DFT results

- PbSn$_3$S$_4$ (Pm), neutral Pb self-interstitial, 32-site supercell: LDA calculated widest DOS gap near the Fermi level E$_F$ 0.463 eV, calculated energy separation between the highest filled and lowest empty states 0.000 eV
- Al$_6$As$_5$N (P31m): SG4 strong-absorption onset (α = 10 μm⁻¹) 2.588 eV, R at 589 nm 34.43 %, 589 nm refractive index 3.836, k at 589 nm 0.117, 193 nm refractive index 1.247, k at 193 nm 2.587
- La2NTe (Cccm), neutral N interstitial, 32-atom cell, from the pure elements: optPBE-vdW (remark: doubtful: it includes the strain energy of another functional's geometry) ΔE$_f$ -2.8 eV
- Pb$_3$O$_4$ (Pbam), B-for-O substitution (4-fold site), 1 of 16 replaced: HSE06 (remark: doubtful: the cell may not be fully relaxed) calculated widest DOS gap near the Fermi level E$_F$ 0.664 eV, calculated energy separation between the highest filled and lowest empty states 0.664 eV; vs experiment: undoped Pb3O4 (P42/mbc): band gap = 2.1 eV (powder, optical)
- MgPd2 (Pnma), (001) surface, 8.1 Å film: MGGAC density of states within about 0.2 eV of the Fermi energy 0.437 states/eV per atom
- PbCdSeTe (R3m), S substituting for Te, 1 in 7: revTPSS (remark: doubtful: it includes the strain energy of another functional's geometry) substitutional energy -0.1 eV
- D019 WCo3 (P63/mmc): HSE12s (remark: doubtful: the run may have ended in a false, metastable or unconverged electronic or spin state) density of states within about 0.4 eV of the Fermi energy 0.400 states/eV per atom, spin polarization ratio near the Fermi energy -7.37 %, largest on-site spin moment 2.424 Bohr magnetons
- Hf$_2$WIrO$_8$ (Cmm2), neutral Hf vacancy (site 2 of 2), 24-atom supercell, referenced to the pure elements: PET-MAD-S 1.6 (machine-learned potential) ΔE$_f$ 7.9 eV
- ordered Cd$_{0.875}$Hg$_{0.125}$Se$_{0.875}$Te$_{0.125}$ (P3m1), neutral Se vacancy (site 5 of 7), 48-site supercell: HSE06 calculated widest DOS gap near the Fermi level E$_F$ 0.764 eV, calculated energy separation between the highest filled and lowest empty states 0.764 eV
- Sc5SeS5 (C2/m), (100) surface, 16.4 Å film: HISS calculated electronic band gap 0.0 eV
- Ba$_3$Ti$_2$PbO$_9$ (P-3m1), neutral Ba vacancy (site 2 of 2), 30-site supercell: PBEsol (remark: doubtful: the cell isn't fully relaxed) total spin magnetic moment of the cell 0.486 Bohr magnetons, largest on-site spin moment 0.071 Bohr magnetons
- Ca$_2$Pd$_4$ZnSb$_3$ (P-4m2), neutral Pd vacancy (site 1 of 3), 30-atom supercell, referenced to the pure elements: PET-OMAD-S (machine-learned potential) ΔE$_f$ 1.1 eV